Q: What does DFT-PBEsol give for B2 CoZr?
A: The ΔHf is -0.30 eV/atom.
As measured, it has a formation enthalpy of -71.6 kJ/mol (298 K, direct synthesis calorimetry).

Q: What does DFT (r2SCAN) give for MoSr3ON3F in R3m?
A: The ΔHf is -1.86 eV/atom.

Task: estimate the DFT (r2SCAN) result for Co2TaAl in Fm-3m.
Answer: magnetic moment per atom 0.50 Bohr magnetons per atom
When it is measured, the saturation moment per atom is 0.375 μB (L2_1).

Task: estimate the DFT (r2SCAN) result for Co15Ac2Br2 in P-3.
Answer: ΔHf -0.27 eV/atom